Simulation summary

SCAN gives BaPtAl6 in P4/mmm a density of states within about 0.4 eV of the Fermi level of 0.271 states/eV per atom.
r2SCAN+D3(BJ)-ATM predicts that the CdK2O2 (010) surface in No. 60 (film thickness 12.3 Å) has a surface energy of 0.7 J/m².
r2SCAN+SOC gives a neutral vacant Si site (9-fold site) in ReTaSi in No. 157 (supercell size: 27 atoms, reference: pure elements) a formation energy of 1.5 eV.
r²SCAN predicts that a neutral Al-on-Y antisite (17-fold site) in Al9Ru2Y3 in No. 71 (28 atoms per supercell) has a mean outward shift of the defect site's first shell of neighbours of -0.023 Å and a largest shift of a host atom of 0.094 Å.
HSE gives Ni2Rh4Ti2B in No. 139 a computed band gap of 0.0 eV.
r²SCAN gives In5PAs2Sb2 in No. 119 a lattice constant a of 4.433 Å, a lattice constant c of 31.03 Å, a density of 5.438 g/cm³, a mean distance to the nearest neighbour of 2.689 Å and a shortest distance between two atoms of 2.610 Å.
TM predicts that the Ru3Ta2La (110) surface in No. 123 (film thickness 6.6 Å) (remark: doubtful: it includes the strain energy of another functional's geometry) has a surface energy of 2.3 J/m².
PET-OMat-S (machine-learned potential) predicts that a neutral Y-on-In antisite (12-fold site) in YFeIn5 in P4/mmm (28-atom cell, from the pure elements) has a formation energy of 0.3 eV.
HSE predicts that a sheet of γ-PdCl2 in P21/c (2 layers) has an electron effective mass of 0.84 electron masses.
GGA-PBEsol gives FeMn4Hf5 in No. 123 a volume of 15 Å³ per atom.
HSE gives a neutral Cd-on-Ba antisite in Ba2CdTeO6 in R-3 (30-atom cell, from the pure elements) a formation energy of 5.1 eV.
CAM-B3LYP gives a N dopant on an O site (site 1 of 3) in RuSrP2O8 in No. 12 (N doping level: 12.5%) (remark: doubtful) a computed widest gap near the Fermi level of 5.285 eV.
GGA-PBEsol gives the MnCuSrGe2 (100) surface in No. 119 (film thickness 8.4 Å) a surface energy of 1.3 J/m².
HSE gives a Sr dopant on a Ca site in tetragonal CaSi2 (1 in every 18 substituted) a density of states within about 0.4 eV of the Fermi level of 0.235 states/eV per atom.
DSH gives a Se dopant on a Ga site in hexagonal GaYO3 in No. 185 (1 in every 6 substituted) a computed widest gap near the Fermi level of 2.901 eV, a computed gap between filled and empty levels of 2.901 eV and a net spin moment of the cell of 1 μB.
HISS gives the SnSSe (001) surface in No. 216 (film thickness 10.6 Å) a computed band gap of 1.5 eV. In the lab, SnSSe (alloy, P-3m1) shows a band gap of 1.59 eV (nanostructure, diffuse reflectance).
optPBE-vdW gives Ca4Sr4SiGe3 in No. 107 a longitudinal speed of sound in a polycrystal of 4.207 km/s, a transverse speed of sound in a polycrystal of 2.436 km/s and an elastic Debye temperature of 254.5 K.
DFT-LDA gives a Mo dopant on a Cu site in chalcopyrite AlCuS2 (1 in every 8 substituted) a net spin moment of the cell of 5 μB and a largest spin moment on one atom of 4.062 μB.
GGA-PBEsol predicts that TaPt3Ni in C2/c has a bulk modulus of 277 GPa.
r2SCAN+SOC gives the Nb3C2 (0001) surface in No. 167 (film thickness 7.5 Å) a density of states within about 0.2 eV of the Fermi level of 0.742 states/eV per atom.
HSE predicts that Pd2BaGe in No. 194 has a density of states within about 0.4 eV of the Fermi level of 0.476 states/eV per atom.
HSE gives the (001) surface of TlMnCl3 in Pnma (21.7 Å film) a magnetic moment of 1.0 μB per atom.
GGA-PBEsol predicts that a neutral vacant Sn site in Sn2Ag6Sr in No. 123 (supercell size: 36 atoms, reference: pure elements) has a formation energy of 1.5 eV.
HSE12 predicts that the AlPtLa2 (11-20) surface in No. 160 (film thickness 6.8 Å) has a computed band gap of 0.0 eV.